First-principles data

formula & symmetry & system & measured & method & remark & static k value \\
\hline
Fr$_2$SnH$_6$ & P$\bar{3}$m1, #164 & - & - & DFT (PBEsol) & doubtful & 8.8 \\
C$_6$H$_8$Ga$_2$O$_4$ & P$\bar{1}$, #2 & - & - & r²SCAN+D3(BJ) & - & 4.6 \\
InAl$_3$N$_4$ & Pm, #6 & - & - & DFT (PBEsol) & - & 9.6 \\
KIrO$_2$ & P$\bar{3}$m1, #164 & - & - & DFT (PBEsol) & - & 10.6 \\
Rb$_2$CdTiO$_4$ & I$\bar{4}$, #82 & - & - & DFT (PBEsol) & - & 12.9 \\
KMgPO$_4$ & P2$_1$/c, #14 & - & - & DFT (PBEsol) & - & 6.7 \\
KRb5Ag2Br4 & C2/m & - & - & DFT (PBEsol) & - & 6.2 \\
sinoite (Si$_2$N$_2$O) & - & - & static permittivity 6.1 (ceramic, sintered with lithium oxide additive) & DFT (PBEsol) & - & 6.2 \\
RaSb$_2$O$_6$ & P$\bar{3}$1m, #162 & - & - & DFT (PBEsol) & - & 9.7 \\
LiN$_3$ & R$\bar{3}$m, #166 & shear strain of +1.12% between the [0001] and [1$\bar{1}$00] directions & - & DFT (PBEsol) & - & 8.9 \\
Cs2NiF6 & Fm-3m & - & - & DFT (PBEsol) & - & 5.2 \\
YGeTaO$_6$ & P$\bar{3}$1c, #163 & - & - & DFT (PBEsol) & - & 21.7 \\
Sr$_2$Ti$_2$SnO$_8$ & C2/m, #12 & - & - & DFT (PBEsol) & - & 41.2 \\
Sr$_3$NbN$_3$ & Cmcm, #63 & - & - & DFT (PBEsol) & doubtful & 19.9 \\
rock-salt NaF & Fm-3m & - & static permittivity 5.05 (tabulated) & DFT (PBEsol) & - & 5.1 \\
KH$_2$PO$_3$S & Cm, #8 & +1% isotropic strain within the (001) plane & - & DFT (PBEsol) & - & 7.0 \\